Computed values

crystal  space group  system  method  result  experiment
Tm₂Ir₉B₆  #191  -  r2SCAN  formation energy -0.7 eV/atom  -
olivine-type CaYGaO₄  #62  -  DD-RSH-CAM with spin-orbit coupling  calculated band gap 7.1 eV  -
indium monotelluride  #194  -  r2SCAN+rVV10  lattice thermal conductivity along a at 300 K by the Boltzmann equation in r2SCAN 7.66 W/(m K); lattice thermal conductivity along b at 300 K by the Boltzmann equation in r2SCAN 7.66 W/(m K); lattice thermal conductivity along c at 300 K by the Boltzmann equation in r2SCAN 1.32 W/(m K); free path beyond which half of the heat is carried at 300 K by the Boltzmann equation in r2SCAN 103.4 nm; mean lattice thermal conductivity with one isotope of each element at 300 K by the Boltzmann equation in r2SCAN 5.63 W/(m K); share of the heat-carrying phonons' scattering that is by four-phonon collisions at 300 K by the Boltzmann equation in r2SCAN 18.5 %  InTe (I4/mcm): thermal conductivity = 0.5 W/(m K) (300 K, lattice part, approximate), thermal conductivity = 1.2 W/(m K) (single crystal, along c, 300 K, less the electrons' part, PPMS thermal transport option)
Sc₃GeS₂  #71  -  r2SCAN+rVV10, from the optical spectrum  plasma energy of the free electrons 4.18 eV  -
delafossite CuFeO2  R-3m  gap: HSE06, wavelength: 589, thickness: 100  an independent-particle absorption spectrum (r2SCAN+U, shifted to HSE06's gap)  calculated height of the onset of absorption above the band gap 0.19 eV; refractive index at 589 nm 3.09; birefringence at 589 nm 0.402  -
Mg₂Cd₂TeSe₃  #5  -  DD-r2SCANH with spin-orbit coupling  calculated band gap 2.8 eV  -
Cu8In  I4/mmm  -  r2SCAN  density 9.19 g/cm³; energy above competing phases 32 meV/atom; cohesive energy 3.71 eV/atom; states at Fermi level 0.30 per eV per atom  -
Mn3Cu5  Cmmm  double counting: fixed, bands: r2scan, kelvin: 600  r2SCAN+DMFT at 600 K with a fixed double counting  resistivity's change with a tenth of the assumed scattering rate 4 %; paramagnet's power factor at 600 K by DMFT 0.4 μW/(cm K²); paramagnet's electronic thermal conductivity at 600 K by DMFT 12.4 W/(m K)  -